First-principles data

Calculations on La23HgAl72 (P-6m2) with DFT (PBEsol) yield a net magnetic moment μ of 0.0 μB/atom.
With HSE06 hybrid DFT, we obtain for Fe2GeO4 (Fd-3m) a net magnetic moment μ of 0.0 μB/atom.
With r2SCAN+rVV10, we obtain for KAgZrS3 (Cmcm) a net magnetic moment μ of 0.0 μB/atom.
With r2SCAN meta-GGA, we obtain for Fe2Zn5 (P3m1) a net magnetic moment μ of 0.7 μB/atom.
With r2SCAN+rVV10, we obtain for CN (R-3m) a net magnetic moment μ of 0.0 μB/atom.
With r2SCANh, we obtain for Hg3ZnSe4 (I-42m) a net magnetic moment μ of 0.0 μB/atom.
Calculations on Zr5Zn4 (P63/mcm) with r2SCAN meta-GGA yield a net magnetic moment μ of 0.0 μB/atom.
With r2SCAN meta-GGA, we obtain for A15 W3Si a net magnetic moment μ of 0.0 μB/atom.
With MS2, we obtain for Mg2Cd3In6 (C2/m) a net magnetic moment μ of 0.0 μB/atom.
With r2SCAN meta-GGA, we obtain for Co2TiGe (Fm-3m) a net magnetic moment μ of 0.5 μB/atom. Measurements on Co2TiGe (Fm-3m) find a saturation moment per atom of 0.485 μB (L2_1 Heusler, 5 K, SQUID magnetometry).
Calculations on Sc2AlH2 (P-3m1) with r2SCAN meta-GGA yield a net magnetic moment μ of 0.0 μB/atom.
With r2SCAN meta-GGA, we obtain for Hg3Tl (Pm-3m) a net magnetic moment μ of 0.0 μB/atom.
With HSE06+D3, we obtain for MgAlSiN3 (P2_1) a net magnetic moment μ of 0.0 μB/atom.
Calculations on Rb2CaWO2(PO4)2 (C2) with r2SCAN meta-GGA yield a net magnetic moment μ of 0.0 μB/atom.
Calculations on MoSi2-type TaNi2 with r2SCAN meta-GGA yield a net magnetic moment μ of 0.0 μB/atom.
With r2SCAN+rVV10, we obtain for Hg7In32CrSe24 (P1) (remark: the magnetic order is undecided) a net magnetic moment μ of 0.1 μB/atom.